Simulation summary

When the (112) facet of orthorhombic Ba3Pd4P4 (space group Pmmm) is calculated with r2SCAN (remark: on (112), with the saddle 0.72 eV below the gas), the H2S dissociation barrier starting from the gas-phase molecule at the r2SCAN level is 0.00 eV.
When HfZr4C4 (space group C2/m) is calculated with r2SCAN, the net spin moment is 0.0 Bohr magnetons per atom.
When trigonal ZrSn2O6 (space group P-31m) is calculated with the study of doping limits (r2SCAN, against HSE06's band edges), the upper limit of the Fermi level under n-type doping, measured down from the CBM is 0.66 eV.
We ran r2SCAN+rVV10 on rhombohedral Na2Ba2Mg15 (space group R-3m) and found that its net spin moment is 0.0 Bohr magnetons per atom.
We ran an optimally tuned hybrid (PBE-based, with a spin-orbit correction) on orthorhombic CuMgInTe3 (space group C222_1) and found that its calculated energy difference ΔEg between the smallest direct and fundamental band gaps using the optimally tuned (OT) hybrid is 0.00 eV.
We ran r2SCAN+rVV10 on a v_{Te}^0 center in orthorhombic Ba2MnTe3 (space group Pnma) and found that its vacancy-induced change in total magnetic moment is 0.00 μB.
We ran HSE06 on monoclinic Pb7Ni8SnI8O48 (space group C2) and found that its volume per atom is 13 Å³ per atom.
When Ca7Zn24SnO32 (space group P1) is calculated with B3LYP, the calculated VBM–CBM gap is 1.7 eV.
We ran r2SCAN on Li2WO4-IV (space group C2/c) and found that its volume per atom is 10 Å³ per atom. In the lab, Li2WO4 (C2/c) shows a volume of 10.36 Å³/atom (diffraction).
We ran r2SCAN+rVV10 on orthorhombic HfNb2C2 (space group Immm) and found that its volume per atom is 14 Å³ per atom.
We ran r2SCAN on monoclinic Nb7P4 (space group C2/m) and found that its theoretical density is 7.41 g/cc, its energy relative to competing phases is -3 meV/atom, its cohesive energy per atom is 6.30 eV/atom and its total DOS at the Fermi energy is 0.53 per eV per atom.
When rhombohedral In3GaO6 (space group R-3) is calculated with HSE06, the calculated direct gap Eg^dir is 3.12 eV, the calculated band gap with SOC is 3.03 eV, the theoretical density is 6.97 g/cc and the energy relative to competing phases is 26 meV/atom.
When rhombohedral Y6ZrO12 (space group R-3) is calculated with r2SCAN, the heat of formation is -3.6 eV/atom.
We ran r2SCAN, averaged at 300 K, over all directions on stannite CuZn2InS4 (space group I-42m) and found that its direction-averaged hole mass is 1.07 m_0.
We ran HSE06+D3 on rhombohedral GdBiTe3 (space group R3m) and found that its volume per atom is 32 Å³ per atom.
When Bi2Sn2Te5 (space group P-3m1) is calculated with r2SCAN+rVV10, the rigidity modulus is 22 GPa and the Young's modulus of elasticity is 55 GPa.
When triclinic Fe15RuPt40 (space group P1) is calculated with r2SCAN, the volume per atom is 15 Å³ per atom.
When tetragonal ZrRh2Cu (space group P4/mmm) is calculated with r2SCAN+rVV10, the majority-minus-minority spin polarisation of the current is 0.00 %, the rms electron velocity at the Fermi level is 3.85 10⁵ m/s, the lowest plasma frequency ωp along any direction is 3.75 eV, the ρλ product is 11.5 10⁻¹⁶ Ω m², the resistivity–mean free path product along the most favorable axis is 9.8 10⁻¹⁶ Ω m² and the resistivity–mean free path product along the least favorable axis is 17.6 10⁻¹⁶ Ω m².
We ran r2SCAN on the (010) facet of orthorhombic Cu2ZnSnSe2S2 (space group Pmn2_1) and found that its specific surface energy is 0.2 J/m².
When hexagonal KSnSb (space group P6_3mc) is calculated with HSE06+D3, the net spin moment is 0.0 Bohr magnetons per atom.
We ran HSE06 on tetragonal Tl2HgSiTe4 (space group I-42m) and found that its calculated VBM–CBM gap is 1.1 eV.
We ran r2SCAN on the (31-1) facet of monoclinic Hf2Ti2N3 (space group C2/m) and found that its ΔE_ads of undissociated NH3 at the r²SCAN level is -0.97 eV.
We ran r2SCAN+rVV10 on L21 ScNi2Sn and found that its volume per atom is 15 Å³ per atom. In the lab, it shows a volume of 15.10 Å³/atom (diffraction).
We ran r2SCAN on the (31-1) surface of Ir4Al13 (space group C2/m) (remark: perhaps lowered by a distortion) and found that its specific surface energy is 1.4 J/m².
We ran HSE06 on α-BaZn2P2 and found that its calculated VBM–CBM gap is 0.9 eV.
When the (11-20) facet of trigonal KCu4S4 (space group P-3m1) is calculated with r2SCAN, the specific surface energy is 0.4 J/m².
When SnGe2Si (space group I-42d) is calculated with r2SCAN, the K0 is 68 GPa.
We ran HSE06 on α-MoO3 (space group Pnma) and found that its calculated VBM–CBM gap is 3.3 eV. In experiments on it, the band gap is 2.9 eV.
When the (100) facet of L10 CoPt (space group P4/mmm) is calculated with r2SCAN, the WF is 4.7 eV.
When V7O13 (space group P-1) is calculated with r2SCAN+U, the heat of formation is -2.5 eV/atom. Experimentally, V7O13 (P-1) has a formation enthalpy of -4811.5 kJ/mol (298 K).
We ran r2SCAN on hexagonal PrNi4B (space group P6/mmm) and found that its rigidity modulus is 76 GPa and its Young's modulus of elasticity is 196 GPa.
We ran r2SCAN on the (21-30) facet of hexagonal Sc3CuAl3Ge2 (space group P-62m) and found that its specific surface energy is 1.3 J/m².